DFT results

HgBa2CuO4 [P4/mmm], (001) biaxial strain, ε = -1.5%
functional: DFT-LDA
unit-cell edge length a: 3.745 Å
unit-cell edge length c: 9.527 Å
theoretical density: 7.490 g/cm3
mean NN distance: 2.100 Å
shortest O–neighbor distance in the first coordination shell: 1.873 Å
maximum first-shell bond length around oxygen: 1.954 Å
observed: unstrained HgBa2CuO4 (Hg-1201, P4/mmm): a = 3.88, c = 9.53 Å (X-ray powder diffraction)

MoSSe, 2D sheet
functional: PW91
lowest Γ-point phonon frequency excluding acoustic modes (imaginary reported as negative): 135.2 1/cm

MnFe2Co2Ni7 [Amm2], -3.6% biaxial strain in the (001) plane
functional: DFT (PBEsol)
unit-cell edge length a: 3.412 Å
lattice parameter b: 4.726 Å
unit-cell edge length c: 15.10 Å
theoretical density: 9.483 g/cm3
mean NN distance: 2.359 Å
shortest Fe–neighbor distance in the first coordination shell: 2.363 Å

K2CdZnBi2 [P-6m2]
functional: DFT (PBEsol)
remark: doubtful
c44: 9.01 GPa
Hill-averaged Poisson ratio: 0.236
longitudinal acoustic velocity (polycrystalline average): 2.721 km/s
vt (polycrystal): 1.600 km/s
elastic Debye temperature θD: 161.8 K

cubic PbHfO3 [Pm-3m]
functional: DFT (PBE)
theoretical Eg^dir: 2.474 eV
observed: PbHfO3 (perovskite, Pbam): band gap 3.4 eV (optical measurement)

t-hafnium dioxide
functional: DFT (PBE)
remark: without LO-TO splitting
highest-frequency Γ mode without LO–TO splitting: 659 1/cm
observed: HfO2 (P21/c): highest zone-centre phonon 773 cm⁻¹ (Raman scattering)

GaAlNSb [Pmm2]
functional: r2SCAN meta-GGA
K0: 61 GPa

ZnHgSSe [P3m1]
functional: HSE06@PBE
theoretical E_gap: 1.2 eV

PbCuHfO4 [I4mm]
functional: MACE-MPA-0 (machine-learned potential)
c11: 207.7 GPa
c12: 147.1 GPa
c13: 22.44 GPa
c33: 37.02 GPa
c44: -9.24 GPa

LaYTe6 [Amm2], (001) biaxial strain, ε = +1.6%
functional: PBE+D3(BJ)
average volume per atom: 31 Å^3/atom

LuTaO4 [P-4m2]
functional: DFT-LDA
theoretical E_gap: 2.0 eV

Bi2O2Te [I4/mmm]
functional: DFT (PBE)
formation energy: -0.9 eV per atom

PbAlSiH [P3m1]
functional: rVV10
remark: without LO-TO splitting
highest-frequency Γ mode without LO–TO splitting: 1344 1/cm

Ge2S3Se [P3m1], in the unit cell of Pt2S3Se
functional: rev-vdW-DF2
density of states within about 0.2 eV of the Fermi energy: 0.196 states/eV per atom

Co2Ni3Cu2 [R3m]
functional: DFT (PBE)
density of states within about 0.2 eV of the Fermi energy: 1.035 states/eV per atom
electron spin polarization in an energy window around EF: -65.94 %
maximum local spin moment: 1.774 Bohr magnetons

CsCl-type VMn, (001) biaxial strain, ε = -1%
functional: DFT (PBEsol)
D(EF): 0.291 states/eV per atom
Fermi-surface average of vF: 5.939 10⁵ m/s
ΔE vs. the undeformed cell: 4.599 meV/atom
average in-plane stress (σxx + σyy)/2 (tensile > 0): -6.239 GPa

Co3Ag [Pmmm], (001) biaxial strain, ε = +3%
functional: DFT (PBEsol)
total magnetic moment per atom: 1.3 μB/atom

Ti3Al [P63/mmc]
functional: DFT (PBEsol)
unit-cell edge length a: 5.682 Å
unit-cell edge length c: 4.605 Å
theoretical density: 4.401 g/cm3
mean NN distance: 2.796 Å
observed: a = 5.738, c = 4.61 Å (α2, polycrystal, Cr-containing alloy after electromagnetic levitation melting, residual oxygen, X-ray diffraction), density 4.2 g/cm³

NaLiBr2 [P4/mmm], on the lattice of NaLiCl2
functional: DFT-LDA
remark: without LO-TO splitting
highest-frequency Γ mode without LO–TO splitting: 291 1/cm

AgNiPI [R3m]
functional: r2SCAN meta-GGA
remark: doubtful: it includes the strain energy of another functional's geometry
formation energy: 0.1 eV per atom

PbAl2SnO6 [I-42m]
functional: DFT (PBEsol)
remark: doubtful
harmonic average of the effective mass of holes over crystal directions: 0.754 m₀

Sr2ScReO6 [Fm-3m], +1.5% biaxial strain in the (001) plane
functional: r2SCAN meta-GGA
theoretical E_gap: 0.0 eV

PbSi4C4Sn [P3m1]
functional: PET-MAD-S 1.6 (machine-learned potential)
c44: 3.85 GPa

pyrite iridium(IV) sulfide
functional: r2SCAN meta-GGA
density of states within about 0.4 eV of the Fermi energy: 0.647 states/eV per atom